First-principles data

elpasolite Cs2NaLaCl6 [Fm-3m] by r2SCAN meta-GGA → a-axis lattice constant 10.98 Å [lab value: a = 10.992 Å (X-ray powder diffraction)]
Ta$_{3}$W$_{3}$C$_{2}$N$_{4}$ [P3m1], phosphorus replacing nitrogen (site 3 of 4), 1 in 16 by r2SCAN meta-GGA → a-axis lattice constant 2.940 Å, c 17.25 Å, average bond length at the dopant site (6 nearest neighbors) 2.318 Å, relative variation of the volume per atom 1.926 %
Mg3Se2Te [Cm] by r2SCAN meta-GGA → a-axis lattice constant 7.478 Å, lattice parameter b 4.319 Å, c 10.61 Å, density ρ 3.475 g/cc, mean NN distance 2.605 Å, average distance from Te to its 4 nearest neighbors 2.743 Å
ScBi$_{2}$S$_{4}$Cl [C2/m] by HSE06 hybrid DFT → a-axis lattice constant 12.66 Å, lattice parameter b 3.814 Å, c 9.534 Å, density ρ 5.227 g/cc, mean NN distance 2.665 Å, lattice parameter β (conventional cell) 120.1 °
Sr$_{3}$Al$_{2}$As$_{4}$ [C2/c] by HSE06 hybrid DFT → a-axis lattice constant 13.55 Å, lattice parameter b 10.48 Å, c 6.845 Å
In$_{4}$Al$_{2}$P$_{3}$Sb$_{3}$ [Cm] by r2SCAN meta-GGA → a-axis lattice constant 7.447 Å, lattice parameter b 4.315 Å, c 21.17 Å, density ρ 4.743 g/cc, mean NN distance 2.555 Å, average distance from Sb to its 4 nearest neighbors 2.736 Å
Cd$_{3}$MgS$_{2}$Se$_{2}$ [C2/m] by DFT (PBEsol) → a-axis lattice constant 6.716 Å, lattice parameter b 3.878 Å, c 12.83 Å, density ρ 5.891 g/cc, mean NN distance 2.721 Å, average distance from Mg to its 6 nearest neighbors 2.726 Å
CuAu-I-type PtMn, nickel replacing manganese, 1 in 16 by r2SCAN meta-GGA → a-axis lattice constant 2.833 Å, c 3.651 Å, average bond length at the dopant site (12 nearest neighbors) 2.728 Å, relative variation of the volume per atom -0.842 %
delta3-MoN, iridium replacing molybdenum (site 1 of 2), 12.5% Ir by r2SCAN meta-GGA → a-axis lattice constant 5.742 Å, c 5.687 Å, average bond length at the dopant site (6 nearest neighbors) 2.256 Å, relative variation of the volume per atom 1.063 %
ScRhAu$_{2}$ [I4/mmm] by r2SCAN meta-GGA → a-axis lattice constant 3.921 Å, c 8.656 Å
Zn5S2Te3 [I-4m2], Hg substituting for Zn (next to 4 S), 1 in 15 by r2SCAN meta-GGA → a-axis lattice constant 4.167 Å, c 28.94 Å, average bond length at the dopant site (4 nearest neighbors) 2.591 Å, relative variation of the volume per atom 1.789 %
In$_{2}$Te$_{5}$ [C2/m] by r²SCAN+D3(BJ) → a-axis lattice constant 13.64 Å, lattice parameter b 4.332 Å, c 9.996 Å